Simulation summary

Crystal  Space group  Case  Method  Remark  Result  measured
KClF<sub>2</sub>  C2/m, no. 12  -  PET-MAD-S 1.6+D3(BJ) (machine-learned potential)  doubtful: it relaxed to a cell whose proportions differ from the given one's by over 8%  V/N 20.3 Å³ per atom  -
B<sub>2</sub>NP  P-4m2, no. 115  -  PBEsol  without LO-TO splitting  highest phonon wavenumber at q = 0 (without LO–TO splitting) 909 cm⁻¹  -
Cu<sub>2</sub>Mg<sub>2</sub>Eu<sub>3</sub>P<sub>4</sub>  P-3m1, no. 164  -  r2SCAN  -  single-crystal elastic constant C13 37.42 GPa; single-crystal elastic constant C33 104.8 GPa; single-crystal elastic constant C44 52.54 GPa; largest local magnetic moment (spin contribution) 6.864 Bohr magnetons; VRH Poisson's ratio 0.206; longitudinal sound velocity v<sub>l</sub> (polycrystalline) 4.945 km/s  -
HgRb<sub>2</sub>F<sub>6</sub>  Fm-3m, no. 225  -  r2SCAN  -  lowest optical-branch frequency at the BZ center (negative for an imaginary mode) 69.43 cm⁻¹  -
ilmenite-type MgGeO<sub>3</sub>  R-3, no. 148  -0.5% axial strain in the [0001] direction  PET-OMat-S (machine-learned potential)  -  V/N 10.1 Å³ per atom  unstrained MgGeO3 (R-3): volume = 9.67 Å³/atom (diffraction)
Co2Pt2CuAl  P4mm  -  EAM (force field)  doubtful: it relaxed to a cell whose proportions differ from the given one's by over 8%  K<sub>0</sub> 150 GPa  -
SrCO<sub>3</sub>  Imm2, no. 44  -  MACE-MPA-0 (machine-learned potential)  -  V/N 14.2 Å³ per atom  SrCO3 (Pnma): volume = 12.76 Å³/atom (diffraction)
Pb<sub>2</sub>BO<sub>3</sub>Br  P321, no. 150  -  r2SCAN  -  a-axis length 4.990 Å; c 6.789 Å; density 6.275 g/cm³; avg. NN distance r<sub>NN</sub> 1.934 Å; mean interatomic distance between lead and its 3 nearest neighbouring atoms 2.314 Å  a = 4.96, c = 6.733 Å
Be2ZnHgS4  P-42m  -1% biaxial strain in the (001) plane  r2SCAN  -  strain along the (001) plane normal 1.030 %  -
ZnSn<sub>2</sub>N  P6<sub>3</sub>/mmc, no. 194  -  vdW-DF-cx  -  V/N 18.0 Å³ per atom  -
ZrRh2Li  P4/mmm  +1.2% shear strain between [110] and [001]  r2SCAN  -  lowest optical-branch frequency at the BZ center (negative for an imaginary mode) 120.2 cm⁻¹  -
Lu<sub>4</sub>Sr<sub>3</sub>O<sub>9</sub>  R3, no. 146  -  HSEsol  -  calculated bandgap energy 4.85 eV  -
ZnAgZr  P-6m2, no. 187  -  HISS  -  density of states within about 0.4 eV of the Fermi energy 0.430 states/eV per atom  -
Sc2InGaO6  P-3m1  -  MACE-MPA-0+D3(BJ) (machine-learned potential)  without LO-TO splitting  highest phonon wavenumber at q = 0 (without LO–TO splitting) 610 cm⁻¹  -
Sn<sub>2</sub>CdZnLa<sub>3</sub>  Imm2, no. 44  -  MS0  -  V/N 29.2 Å³ per atom  -
AlNaO<sub>2</sub>  P6<sub>3</sub>/mmc, no. 194  in the AgAlO<sub>2</sub> lattice  LDA  -  hole conductivity effective mass (directional harmonic mean) 1.048 m₀  -
Nb<sub>2</sub>O<sub>5</sub>  Pmmn, no. 59  -  PET-MAD-S 1.6+D3(BJ) (machine-learned potential)  without LO-TO splitting  highest phonon wavenumber at q = 0 (without LO–TO splitting) 922 cm⁻¹  Nb2O5 (H, P2/m): highest zone-centre phonon = 995 cm⁻¹ (298 K)
Rb3AgI2  Immm  -  HSE03  -  V/N 51.8 Å³ per atom  -
TiLi<sub>2</sub>K<sub>2</sub>Se<sub>4</sub>  C2/m, no. 12  -  HSE06  -  lowest optical-branch frequency at the BZ center (negative for an imaginary mode) -84.15 cm⁻¹  -
YLiS<sub>2</sub>  P-3m1, no. 164  -  PBEsol  without LO-TO splitting  highest phonon wavenumber at q = 0 (without LO–TO splitting) 380 cm⁻¹  -
ordered Ba<sub>0.5</sub>Sr<sub>0.5</sub>F  C2/m, no. 12  -  optPBE-vdW  -  V/N 28.9 Å³ per atom  -
W5Ag  Cmmm  +1% biaxial strain in the (001) plane  r2SCAN  -  density of states within about 0.2 eV of the Fermi energy 0.817 states/eV per atom; energy difference ΔE with respect to the unstrained lattice 4.603 meV atom⁻¹; ⟨σ<sub>∥</sub>⟩ (tension positive) 4.331 GPa  -
CuAu<sub>5</sub>  P4/mmm, no. 123  -  EAM (force field)  -  lowest optical-branch frequency at the BZ center (negative for an imaginary mode) 43.48 cm⁻¹  -
Zn<sub>3</sub>Co  I4/mmm, no. 139  in the CoPt<sub>3</sub> lattice  PET-OMat-S (machine-learned potential)  without LO-TO splitting  highest phonon wavenumber at q = 0 (without LO–TO splitting) 167 cm⁻¹  -
stannite-type SnHgCu<sub>2</sub>Te<sub>4</sub>  -  -  MACE-MPA-0 (machine-learned potential)  -  V/N 31.3 Å³ per atom  -
B<sub>2</sub>PSb  P-4m2, no. 115  +1.12% shear deformation between [110] and [001]  PBEsol  -  energy difference ΔE with respect to the unstrained lattice 0.714 meV atom⁻¹; shear stress 1.451 GPa  -
TaNb2N3  Cm  -  PBEsol  -  density of states within about 0.2 eV of the Fermi energy 0.098 states/eV per atom  -
ScSb<sub>2</sub>S<sub>4</sub>Br  C2/m, no. 12  -  PBEsol  doubtful: it relaxed to a cell whose proportions differ from the given one's by over 8%  shear sound speed (polycrystalline) 2.032 km/s; θ<sub>D</sub> from the mean sound velocity 235.5 K  -
Ga<sub>2</sub>Rh<sub>3</sub>Nb  P4/mmm, no. 123  -  PET-OMat-S (machine-learned potential)  -  lowest optical-branch frequency at the BZ center (negative for an imaginary mode) 89.37 cm⁻¹  -
KNa3O2  P-4m2  -  PBEsol  without LO-TO splitting  highest phonon wavenumber at q = 0 (without LO–TO splitting) 335 cm⁻¹  -
Rb6Te2SeS  P3  -  r²SCAN+SOC  -  enthalpy of formation -1.18 eV/atom  -
B<sub>3</sub>As<sub>2</sub>Sb  Imm2, no. 44  biaxially strained by -1.2% in the (010) plane  HSE06  -  calculated bandgap energy 1.31 eV  -